First-principles data

With GGA-PBEsol, we obtain for intermetallic Hf₂CoAuSn₂ in R3m a unit-cell edge length a of 4.389 Å and a lattice constant c of 21.49 Å.
With rev-vdW-DF2, we obtain for Ge2 S1 Se3 Sn2 in Pm a unit-cell edge length a of 4.367 Å, a b of 4.015 Å, a lattice constant c of 11.37 Å, a ρ_calc of 5.428 g/cc, a mean NN distance of 2.606 Å and a β (conventional cell) of 90.98 deg.
Calculations on lithium tantalum niobium oxide (Li₂TaNbO₆) in R3 with GGA-PBE yield a unit-cell edge length a of 5.189 Å, a lattice constant c of 13.96 Å, a ρ_calc of 5.873 g/cc, a mean NN distance of 1.940 Å and a mean interatomic distance between lithium and its 6 nearest neighbouring atoms of 2.180 Å.
Calculations on Ge1 La1 Si1 in F222 with GGA-PBE yield a unit-cell edge length a of 6.059 Å, a b of 6.061 Å, a lattice constant c of 15.08 Å, a ρ_calc of 5.748 g/cc, a mean NN distance of 2.714 Å and a mean interatomic distance between lanthanum and its 12 nearest neighbouring atoms of 3.288 Å.
Experimentally, Mo3Al (Pm-3n) has a = 4.95 Å (A15). Calculations on Cr3Si-type Mo₃Al with GGA-PBE yield a unit-cell edge length a of 4.968 Å.
Calculations on arsenic incorporated on the selenium sublattice (next to 2 Ga and 4 In) in indium gallium selenide (InGaSe₂) in P4/mmm (1 of 16 replaced) with r²SCAN yield a unit-cell edge length a of 4.024 Å, a lattice constant c of 5.636 Å, an average distance from the impurity site to the 6 nearest atoms of 2.765 Å and a per-atom volume change ΔV/V0 of -0.937 %.
Calculations on niobium incorporated on the hafnium sublattice (next to 1 S and 5 Se) in a sheet of Hf2 S2 Se4 Zr1 (1 of 6 replaced) with GGA-PBE yield a unit-cell edge length a of 3.707 Å, a b of 19.28 Å, a height difference Δz between the highest and lowest atoms of 3.275 Å, an average distance from the impurity site to the 6 nearest atoms of 2.616 Å and a per-atom area change ΔA/A0 of -1.662 %.
Calculations on aluminum incorporated on the germanium sublattice in Ge1 Si3 Ti2 in C222₁ (1 of 4 replaced) with GGA-PBEsol yield a unit-cell edge length a of 8.269 Å, a b of 8.582 Å, a lattice constant c of 4.819 Å, an average distance from the impurity site to the 14 nearest atoms of 2.839 Å and a per-atom volume change ΔV/V0 of 0.314 %.
With GGA-PBEsol, we obtain for Al3 As3 Ga2 Sb2 in P1 a unit-cell edge length a of 4.148 Å, a b of 4.148 Å and a lattice constant c of 17.09 Å.
With GGA-PBE, we obtain for barium hafnium zirconium oxide (Ba₂HfZrO₆) in P4/mmm a unit-cell edge length a of 4.216 Å and a lattice constant c of 8.434 Å.
With GGA-PBEsol, we obtain for tin incorporated on the silicon sublattice in Ge1 Mo1 Si1 in I4mm (1 of 9 replaced) a unit-cell edge length a of 3.270 Å, a lattice constant c of 8.082 Å, an average distance from the impurity site to the 10 nearest atoms of 2.736 Å and a per-atom volume change ΔV/V0 of 2.390 %.
With GGA-PBEsol, we obtain for nickel incorporated on the ruthenium sublattice in lanthanum ruthenium silicide (LaRuSi) in P4/nmm (1 of 8 replaced) a unit-cell edge length a of 4.163 Å, a lattice constant c of 7.097 Å, an average distance from the impurity site to the 4 nearest atoms of 2.403 Å and a per-atom volume change ΔV/V0 of -1.165 %.
Experimentally, Au (Fm-3m) has a = 4.079 Å (298 K) and a density of 19.3 g/cm³ (fc cubic, 293 K). Calculations on Au in Fm3̄m with GGA-PBE yield a unit-cell edge length a of 4.156 Å, a ρ_calc of 18.23 g/cc, a mean NN distance of 2.939 Å and a mean interatomic distance between gold and its 12 nearest neighbouring atoms of 2.939 Å.
Calculations on LaCuNCl in R3m with GGA-PBE yield a unit-cell edge length a of 4.013 Å, a lattice constant c of 20.25 Å, a ρ_calc of 4.443 g/cc and a mean NN distance of 2.060 Å.
With GGA-PBEsol, we obtain for TiCo3N in Pm-3m a unit-cell edge length a of 3.724 Å, a ρ_calc of 7.676 g/cc, a mean NN distance of 2.016 Å and a mean interatomic distance between titanium and its 12 nearest neighbouring atoms of 2.633 Å.
When YI3 (R-3) is measured, a = 7.505 Å (powder, Debye-Scherrer X-ray diffraction) and the density is 4.62 g/cm³ (trigonal). With PBE+D3(BJ), we obtain for YI3 in R-3 a unit-cell edge length a of 7.433 Å, a lattice constant c of 20.66 Å, a ρ_calc of 4.733 g/cc, a mean NN distance of 3.018 Å and a mean interatomic distance between yttrium and its 6 nearest neighbouring atoms of 3.018 Å.
With GGA-PBEsol, we obtain for intermetallic TiTaAl₄ in Amm2 a unit-cell edge length a of 3.968 Å, a b of 3.896 Å and a lattice constant c of 12.16 Å.
Calculations on molybdenum incorporated on the niobium sublattice in B1 NbC (1 of 16 replaced) with r²SCAN yield a unit-cell edge length a of 4.473 Å, an average distance from the impurity site to the 6 nearest atoms of 2.232 Å and a per-atom volume change ΔV/V0 of -0.518 %.
With GGA-PBE, we obtain for carbon incorporated on the nitrogen sublattice (site 3 of 5) in yttrium scandium indium nitride (YSc₂In₂N₅) in R3m (doped with 6.67% carbon) a unit-cell edge length a of 3.338 Å, a lattice constant c of 39.98 Å, an average distance from the impurity site to the 6 nearest atoms of 2.381 Å and a per-atom volume change ΔV/V0 of 0.775 %.
With PBE+D3(BJ), we obtain for tantalum incorporated on the niobium sublattice in niobium molybdenum selenide (NbMoSe₄) in P3̄m1 (doped with 16.7% tantalum) a unit-cell edge length a of 3.349 Å, a lattice constant c of 25.25 Å, an average distance from the impurity site to the 6 nearest atoms of 2.580 Å and a per-atom volume change ΔV/V0 of 0.004 %.
Calculations on nitrogen incorporated on the sulfur sublattice (next to 1 Mo and 2 W) in tungsten molybdenum sulfide (WMoS₄) in Pmma (1 of 16 replaced) with r2SCAN+D3(BJ) yield a unit-cell edge length a of 12.28 Å, a b of 3.159 Å, a lattice constant c of 5.469 Å, an average distance from the impurity site to the 3 nearest atoms of 2.006 Å and a per-atom volume change ΔV/V0 of -1.415 %.
With GGA-PBEsol, we obtain for B1 C1 Mg1 in P6̄m2 a unit-cell edge length a of 2.846 Å, a lattice constant c of 3.703 Å, a ρ_calc of 3.012 g/cc, a mean NN distance of 1.921 Å and a minimum atomic pair distance r_min of 1.643 Å.
Experiment gives YGa2 (P6/mmm) a = 4.211, c = 4.112 Å (diffraction). With GGA-PBE, we obtain for intermetallic YGa₂ in P6/mmm a unit-cell edge length a of 4.216 Å, a lattice constant c of 4.118 Å, a ρ_calc of 5.983 g/cc, a mean NN distance of 2.685 Å and a minimum atomic pair distance r_min of 2.434 Å.
Calculations on tellurium incorporated on the sulfur sublattice (site 4 of 4) in As1 P1 S4 Sb4 in Cm (1 of 12 replaced) with GGA-PBEsol yield a unit-cell edge length a of 10.59 Å, a b of 3.947 Å, a lattice constant c of 12.24 Å, an average distance from the impurity site to the 3 nearest atoms of 2.921 Å and a per-atom volume change ΔV/V0 of 2.430 %.